First-principles data

Task: estimate the DFT-PBEsol result for KBiZr2O6 (space group P4/mmm).
Answer: average volume per atom 13.9 Å^3/atom

Task: estimate the MACE-MPA-0 (machine-learned potential) result for In2Ga2SeTe3 (space group Fmm2) ((100) biaxial strain, ε = +1.5%).
Answer: average volume per atom 31.2 Å^3/atom

Task: estimate the rVV10 result for FePS3 (space group C2/m) (remark: not the ground state).
Answer: average volume per atom 19.6 Å^3/atom
As measured, it has a volume of 19.73 Å³/atom (diffraction).

Task: estimate the rVV10 result for SbNbS4 (space group P-6m2).
Answer: average volume per atom 21.8 Å^3/atom

Q: What does GFN1-xTB (tight binding) give for SnSiGe2 (space group Fmm2) (+3% biaxial strain in the (001) plane)?
A: The average volume per atom is 26.8 Å^3/atom.

Task: estimate the DFT (LDA) result for CdHg5S3Te3 (space group P3m1).
Answer: average volume per atom 29.0 Å^3/atom

Task: estimate the SevenNet-l3i5 (machine-learned potential) result for otavite (CdCO3) (space group R-3c).
Answer: average volume per atom 12.1 Å^3/atom
Measurements on it find a volume of 11.39 Å³/atom (diffraction).

Task: estimate the MACE-MPA-0 (machine-learned potential) result for Sn4SeS3 (space group Pm-3m).
Answer: average volume per atom 25.9 Å^3/atom